Calculations on InNi$_4$Sc (F-43m) with DFT-r2SCAN yield an energy of formation of -0.40 eV/atom. Calculations on Mg$_2$Ge$_3$O$_8$ (C2/m) with DFT-r2SCAN yield a volume of 10.2 Å³/atom. With DFT-r2SCAN, we obtain for In$_4$NiSr (100) (Cmcm) (ISPIN = 1) a surface energy of 0.81 J/m2. With DFT-r2SCAN, we obtain for In$_6$Si$_2$O$_7$ (0001) (P-3) a surface energy of 0.28 J/m2. With DFT-r2SCAN, we obtain for GaSc$_3$O$_6$ (R-3) a net moment of 0.00 μB/atom. With AMSET without the carriers' screening of phonons (r2SCAN's bands fitted to HSE06's, with spin-orbit coupling), we obtain for VLaN$_3$ (P1) a mobility of electrons at 900 K by AMSET of 2 cm²/(V s), a peak power factor with electrons at 900 K by AMSET of 7.2 μW/(cm K²), a Seebeck coefficient with 10¹⁹ electrons per cm³ at 900 K by AMSET of -534 μV/K, a peak figure of merit with electrons at 900 K for an assumed lattice of 0.50, a mobility of electrons at 900 K by AMSET along the second-best axis of 2 cm²/(V s) and a rate at which polar phonons scatter electrons in the pure crystal at 900 K of 367.5 per ps. With phonons alone in r2SCAN, at 300 K, we obtain for Ta$_3$B$_4$ (Immm) a mean free path of electrons at 300 K in r2SCAN of 11.6 nm. Calculations on platinum digermanide (PtGe$_2$) (Pnnm) with linear response in r2SCAN yield an electron-phonon coupling λ in r2SCAN of 0.45. With r2SCAN+U, we obtain for Ta$_2$Ni$_2$Mg$_2$O$_9$ (P-3c1) a volume of 10.7 Å³/atom. Calculations on NaCl·H$_2$O (Pmma) with BSE on r2SCAN yield a linear dichroism of the Cl K edge of 0.15 Mb and a depth of the Cl K edge's first peak under the conduction band by the Bethe-Salpeter equation of -1.3 eV. With PBEsol, with HSE06's band energies, we obtain for ZrCuSiAs-type ZnLaAsO a weighted electron mobility, the mobility times the density-of-states mass to the power 3/2 of 30 cm²/(V s) and an electron mobility along c, where the crystal is tetragonal, trigonal or hexagonal of 67 cm²/(V s). Calculations on Y$_2$LaGe$_4$ (Immm) with DFT-r2SCAN yield a resistivity at 300 K of a square wire 8 nm wide in r2SCAN, with any correction for spin-orbit coupling of 53.1 μΩ cm, a Drude lifetime of the electrons at 300 K in r2SCAN, with any correction for spin-orbit coupling of 8.9 fs, a phonon-limited resistivity at 77 K by Ziman's formula in r2SCAN, with any correction for spin-orbit coupling of 9.78 μΩ cm, a plasma energy in r2SCAN of 3.14 eV, a rise of the phonon-limited resistivity with temperature at 300 K in r2SCAN, with any correction for spin-orbit coupling of 0.355 % per K and a ratio of the highest to the lowest resistivity by direction in r2SCAN, with any correction for spin-orbit coupling of 3.56. Calculations on Ga$_5$Mo$_2$ (P4/mbm) with DFT-r2SCAN yield a shear modulus of 75 GPa and a Young's modulus of 193 GPa. With DFT-HSE06, we obtain for CsPrCdTe3 (Cmcm) (remark: 4f levels left out) a calculated least direct gap of 2.27 eV. Calculations on Al$_2$SiTe (Pna2$_1$) with MPB, on r2SCAN with the gap of HSE06 (remark: the shortest wavelength that was tried) yield a shortest wavelength at which a waveguide's dispersion is anomalous of 845 nm. With DFT-r2SCAN, we obtain for Bi2Ge3O9 (P63/m) a shear modulus of 35 GPa and a Young's modulus of 85 GPa. With DFT-r2SCAN, we obtain for UH8C6O6 (P-1) a depth of absorption at 30.4 nm by TDDFT of 21.8 nm, a depth of absorption at 58.4 nm by TDDFT of 10.8 nm, a reflectance at 30.4 nm by TDDFT of 0.84 % and a reflectance at 58.4 nm by TDDFT of 5.5 %. With the bands' velocities (r2SCAN, with PBEsol's spin-orbit correction), we obtain for TaHf$_2$Ge$_2$ (P4/mbm) a plasma energy in r2SCAN, with any correction for spin-orbit coupling of 3.49 eV. Calculations on β-ZnPrPO (10-14) (R-3m) with DFT-r2SCAN yield a surface energy of 0.68 J/m2. Calculations on the (101) surface of chalcopyrite BeSnAs2 (I-42d) with r2SCAN+rVV10 yield a surface energy of 0.98 J/m2. With DFT-HSE06, we obtain for HgCdS2 (P3m1) an energy of formation of -0.51 eV/atom. With DFT-r2SCAN, we obtain for L12 Rh$_3$Ta a share of the positive part of the expansion at 300 K that modes with a negative Grüneisen parameter cancel, by r2SCAN of 0.00 % and a mean linear thermal expansion at 300 K in the full quasi-harmonic approximation by r2SCAN of 7.8 10⁻⁶/K. When AlGaCu2Te4 (alloy, I-42d) is measured, the band gap is 1.42 eV (nanostructure). With HSEsol, we obtain for AlGaCu$_2$Te$_4$ (I-4) a calculated band gap of 1.61 eV. With DFT-r2SCAN, we obtain for Ba4AsSBr2 (P2/m) a phonon-limited resistivity at 300 K along the best direction in r2SCAN, with any correction for spin-orbit coupling of 37.06 μΩ cm. Calculations on VMg$_2$O$_3$ (I4/mmm) (temperature: 300) with Boltzmann equation in r2SCAN+U (remark: without scattering by spins) yield a mean lattice thermal conductivity in r2SCAN+U at 300 K of 34.73 W/(m K), a lattice thermal conductivity in its worst direction at 300 K by the Boltzmann equation in r2SCAN+U of 23.11 W/(m K) and a ratio of the best direction's lattice thermal conductivity to the worst's at 300 K by the Boltzmann equation in r2SCAN+U of 1.75. With DFT-HSE06, we obtain for CuNa$_3$O$_2$ (Ibam) a calculated band gap of 2.53 eV. Calculations on GaSiO$_3$ (10-11) (P-31m) with DFT-r2SCAN yield a surface energy of 1.22 J/m2. Calculations on Li4MnSn2Se7 (Cc) with DFT-r2SCAN yield an energy of formation of -0.97 eV/atom. With r2SCAN+rVV10, we obtain for LiSb2Te4 (R-3m) a net moment of 0.00 μB/atom. Calculations on In4SnBi4 (I4/m) with r2SCAN+rVV10 yield a plasma frequency along a of 6.04 eV, a plasma frequency along b of 6.04 eV, a plasma frequency along c of 6.35 eV and a highest plasma frequency of any direction of 6.35 eV. Calculations on Zr3RuO (Cmcm) with r2SCAN, for the best-conducting or the mean polarisation (remark: above a zero of ε1 at 0.40 eV that is too damped to count) yield an energy of the lowest plasmon for the best-conducting or the mean polarisation of 9.97 eV. Calculations on ordered ZnSe$_{0.25}$S$_{0.75}$ (Pmn2$_1$) with r2SCAN+rVV10 yield a density of 4.51 g/cm³, an energy above competing phases of 7 meV/atom and a cohesive energy of 3.26 eV/atom.